DFT results

Q: What does HISS give for intermetallic PtAu₄Ag [Cmc2₁]?
A: The N(E) within ~0.4 eV of E_F is 0.261 states/eV per atom.

Q: What does r2SCAN give for neutral antisite Y on the La sublattice in La₂Y₂O (lanthanum yttrium oxide) [P4/mmm] (30 atoms/cell)?
A: The N(E) within ~0.4 eV of E_F is 0.962 states/eV per atom.

Task: estimate the r2SCAN result for TiCu2Al [Fm-3m].
Answer: N(E) within ~0.4 eV of E_F 0.406 states/eV per atom

As measured, YCo3 (R-3m) has an ordered moment of 0.55 μB (single crystal, for Co, polarised neutron diffraction).
Task: estimate the r2SCAN result for intermetallic YCo₃ [C2/m].
Answer: N(E) within ~0.4 eV of E_F 0.913 states/eV per atom, electron spin polarization in an energy window around E_F -55.59 % and highest spin magnetic moment among all atomic sites 1.873 μ_B

Q: What does PBEsol give for a Zn atom occupying an Al lattice site in intermetallic HfGaAl₂ [I4/mmm] (1 out of 18)?
A: The N(E) within ~0.4 eV of E_F is 0.333 states/eV per atom.

Q: What does PBEsol give for Ru2IrNiAl4 [Pmm2]?
A: The N(E) within ~0.4 eV of E_F is 0.312 states/eV per atom.

Q: What does PBEsol give for intermetallic Zr₃Ni₂PdAl₃ [P6̄2m]?
A: The N(E) within ~0.4 eV of E_F is 0.568 states/eV per atom.

Q: What does r2SCAN+SOC give for a neutral Sc vacancy (next to 12 Cu, 1 Pd and 3 Sc) in Sc3PdCu8 [P3m1] (36-atom cell)?
A: The N(E) within ~0.4 eV of E_F is 0.574 states/eV per atom.

Task: estimate the HSE06 result for neutral antisite P on the As sublattice in InBPAs [Pmm2] (32 atoms/cell).
Answer: N(E) within ~0.4 eV of E_F 0.016 states/eV per atom

Q: What does HSE06 give for intermetallic Sr₂CaAu₄Ga₃ [P4̄m2]?
A: The N(E) within ~0.4 eV of E_F is 0.400 states/eV per atom.

Task: estimate the PBEsol result for a P atom occupying an O lattice site (site 4 of 8) in HfTa₂TiO₈ (hafnium tantalum titanium oxide) [Cm] (1 out of 24).
Answer: N(E) within ~0.4 eV of E_F 0.263 states/eV per atom

Task: estimate the HISS result for Zr₂Ti₃Ge₄ (zirconium titanium germanide) [P2₁/c].
Answer: N(E) within ~0.4 eV of E_F 0.453 states/eV per atom

Task: estimate the GFN1-xTB (tight binding) result for neutral antisite C on the Si sublattice (site 5 of 5) in Si₅C₃ [P3m1] (32 atoms/cell).
Answer: N(E) within ~0.4 eV of E_F 0.207 states/eV per atom

Q: What does HSE06 give for a Ta atom occupying a Nb lattice site (3-fold site) in LiBa₅Nb₄O₁₅ (lithium barium niobium oxide) [R3̄m] (1 out of 4)?
A: The N(E) within ~0.4 eV of E_F is 0.141 states/eV per atom.

Q: What does mBEEF give for a Sn atom occupying a Fe lattice site in L12 Fe₃Ge (8.33% Sn substitution)?
A: The N(E) within ~0.4 eV of E_F is 0.611 states/eV per atom, the electron spin polarization in an energy window around E_F is -30.78 %, the net magnetic moment of the simulation cell (spin only) is 24.71 μ_B and the highest spin magnetic moment among all atomic sites is 2.677 μ_B.

Task: estimate the r2SCAN result for a N atom occupying an O lattice site (site 11 of 12) in Fe₉Al₁₅O₃₂ (iron aluminum oxide) [C2/m] (1 out of 32) (remark: not the ground state).
Answer: N(E) within ~0.4 eV of E_F 0.218 states/eV per atom, electron spin polarization in an energy window around E_F -99.99 %, net magnetic moment of the simulation cell (spin only) 38 μ_B and highest spin magnetic moment among all atomic sites 3.661 μ_B

Q: What does HSE06+D3(BJ) give for As substituting for S (next to 2 Mo and 1 V) in ZrMo2VS8 [Pmm2] (1 in 16)?
A: The N(E) within ~0.4 eV of E_F is 0.354 states/eV per atom.

Task: estimate the r2SCAN+SOC result for LuB₂C [Pbam].
Answer: N(E) within ~0.4 eV of E_F 0.169 states/eV per atom

Task: estimate the PBEsol result for a Co atom occupying a Cr lattice site in InCrO₂ (indium chromium oxide) [R3̄m] (1 out of 7) (remark: doubtful: the moment doesn't fit the electron count, so bands are partly filled on this k-mesh).
Answer: N(E) within ~0.4 eV of E_F 0.354 states/eV per atom, electron spin polarization in an energy window around E_F 67.64 %, net magnetic moment of the simulation cell (spin only) 17.25 μ_B and highest spin magnetic moment among all atomic sites 2.440 μ_B

Task: estimate the PBEsol result for an Ag atom occupying a Hg lattice site in SnHgCu₂S₂Te₂ [Fmm2] (1 out of 4).
Answer: N(E) within ~0.4 eV of E_F 0.279 states/eV per atom

Q: What does PBEsol give for the neutral Zn vacancy in intermetallic Y₃ZnAl₂ [P4/mmm] (24 atoms/cell)?
A: The N(E) within ~0.4 eV of E_F is 0.662 states/eV per atom.

Task: estimate the optB88-vdW result for a neutral Pd vacancy (site 3 of 4) in TiMoPd6 [Pmm2] (32-atom cell).
Answer: N(E) within ~0.4 eV of E_F 0.706 states/eV per atom

Task: estimate the HSE06 result for Ti₁₀B₃C₃Si₄ [P2/m].
Answer: N(E) within ~0.4 eV of E_F 0.237 states/eV per atom

Q: What does HSE06 give for a Tl atom occupying an Al lattice site in intermetallic Sr₂Al₃Sn [R3̄m] (1 out of 12)?
A: The N(E) within ~0.4 eV of E_F is 0.327 states/eV per atom.